First-principles data

According to r2SCAN+rVV10, the (0001) face of ScInS$_2$ (R-3m, #166) has a specific surface energy of 0.21 J m-2. According to r2SCAN, Ni21Pd7B (R-3) has a largest site-resolved magnetic moment of 0.90 μ_B, a saturation magnetisation μ_0M_s of 0.59 T, a magnitude of the spin polarisation of the Fermi-level density of states of 72 % and an energy of the lowest non-ferromagnetic order relative to the ferromagnetic state of 27 meV per magnetic atom. At the r2SCAN level, the (001) surface of FeRuAl4 (F222) shows a specific surface energy of 1.70 J m-2. At the r2SCAN level, NaTa3N4 (P63/mmc) (remark: the magnetic order is undecided) shows a total magnetic moment per atom of 0.00 Bohr magnetons per atom. At the r2SCAN level, MgHfAs$_2$ (R-3m, #166) shows a total magnetic moment per atom of 0.00 Bohr magnetons per atom. According to r2SCAN+U, CaMnCrO4 (Pc) has a G of 92 GPa and a modulus of elasticity of 234 GPa. According to r2SCAN, TiIrGa5 (P4/mmm) has a G of 40 GPa and a modulus of elasticity of 109 GPa. According to an estimate of Ce³⁺'s light (PBEsol ΔSCF and a learned potential's force constants), Na$_2$Li$_2$Sr$_2$CaSi$_2$N$_6$ (Cm, #8) has an estimated Ce³⁺ Stokes shift of 0.32 eV and a predicted full width at half maximum of each of the two Ce³⁺ emission sub-bands at 300 K of 234 meV. According to r2SCAN, GaAl$_{12}$ (R-3m, #166) has a G of 34 GPa and a modulus of elasticity of 89 GPa. According to HSE06, Sr$_3$Gd(BO$_3$)$_3$ (R-3, #148) has a calculated E$_g$^dir of 5.96 eV, a D$_{calc}$ of 4.60 g/cc and a decomposition energy ΔE$_d$ (compound minus competing phases) of 16 meV per atom. At the r2SCAN level, the (11-26) face of BaGdO$_2$ (R-3m, #166) shows a specific surface energy of 0.56 J m-2. According to r2SCAN, Ni$_3$IrGe$_4$ (P2$_1$/m, #11) has a bulk modulus K of 160 GPa.